DFT results

MnTe (I$\bar{4}$m2)
functional: LAK
cell volume per atom: 33.3 A^3/atom
experiment: MnTe (P63/mmc): volume 24.89 Å³/atom (diffraction)

CdZn$_4$Se$_4$Te (R3m)
functional: PBEsol+U
cell volume per atom: 24.2 A^3/atom

Ti$_3$Fe$_3$Ir$_3$InGa$_2$ (Imm2)
functional: AM05
cell volume per atom: 13.5 A^3/atom

YFe2Ga2C (P4/mmm), -3% biaxial strain in the (001) plane
functional: DFT-LDA
cell volume per atom: 12.4 A^3/atom

Nb$_4$B$_2$SnSb (P$\bar{6}$m2)
functional: DFT (PBEsol)
cell volume per atom: 16.1 A^3/atom

Zr$_2$Cu$_3$In$_2$ (R$\bar{3}$m)
functional: r2SCAN meta-GGA
cell volume per atom: 18.5 A^3/atom

Mg$_2$VI$_6$ (P$\bar{3}$1m)
functional: rev-vdW-DF2
cell volume per atom: 33.2 A^3/atom

GaO (Immm), (001) in-plane biaxial strain of +1.5%
functional: DFT (PBEsol)
cell volume per atom: 13.7 A^3/atom

Hf$_3$ZrS$_8$ (P$\bar{3}$m1)
functional: r2SCAN+D3(BJ)
cell volume per atom: 22.4 A^3/atom

Ag$_2$ScInS$_4$ (I$\bar{4}$)
functional: r2SCAN meta-GGA
cell volume per atom: 24.4 A^3/atom

Mg2La2Cu2Si3Ge (C2)
functional: vdW-DF2
cell volume per atom: 21.0 A^3/atom

In2GaAsBi2 (Imm2)
functional: r2SCAN meta-GGA
cell volume per atom: 32.7 A^3/atom

NaCu$_4$P$_3$ (R$\bar{3}$m)
functional: HSE06 hybrid DFT
cell volume per atom: 16.2 A^3/atom

Ag$_5$Al (P4/mmm), at 1.5 GPa
functional: r2SCAN meta-GGA
cell volume per atom: 16.7 A^3/atom

MgCd$_4$Se$_2$Te$_3$ (R3m), at 6 GPa
functional: DFT-LDA
cell volume per atom: 28.0 A^3/atom

Ba2AuAs (Fm-3m)
functional: PET-OMat-S (machine-learned potential)
cell volume per atom: 32.8 A^3/atom

RuAl (P4/mmm)
functional: r2SCAN meta-GGA
cell volume per atom: 13.3 A^3/atom
experiment: RuAl (Pm-3m): volume 13.39 Å³/atom (diffraction)

Sc3B4 (Immm)
functional: PET-OMAD-S (machine-learned potential)
cell volume per atom: 11.7 A^3/atom

MnNi$_2$CuN (P4/mmm)
functional: r2SCAN+rVV10
remark: not the ground state
cell volume per atom: 10.7 A^3/atom

In$_5$AlAs$_3$Bi$_3$ (P3m1)
functional: r2SCAN+rVV10
cell volume per atom: 31.8 A^3/atom

Ba<sub>2</sub>Br<sub>2</sub>FH (P-4m2)
functional: optB88-vdW
cell volume per atom: 25.4 A^3/atom

La$_4$Mg$_3$Ga (R$\bar{3}$m), at 3 GPa
functional: PET-OMAD-S (machine-learned potential)
cell volume per atom: 26.6 A^3/atom

Zr$_3$Ti$_3$Ge$_2$As (P$\bar{6}$2m), (0001) in-plane biaxial strain of +2%
functional: PET-MAD-S 1.6 (machine-learned potential)
cell volume per atom: 18.5 A^3/atom

In$_2$Al$_3$Sb$_5$ (R3m)
functional: PET-OMat-S (machine-learned potential)
cell volume per atom: 32.6 A^3/atom